DFT results

LiSr2NTe (space group P4/mmm); DFT-LDA; volume: 22.4 Å³ per atom
Cu2MgSnS2Se2 (space group C2); DFT-LDA; volume: 21.5 Å³ per atom
K3NaMoWO8 (space group P3m1), +1% uniaxial strain along [11-20]; HSE; volume: 17.7 Å³ per atom
Ga2Se2Te (space group I41md); BLYP; volume: 33.3 Å³ per atom [experiment: volume 28.26 Å³/atom (diffraction)]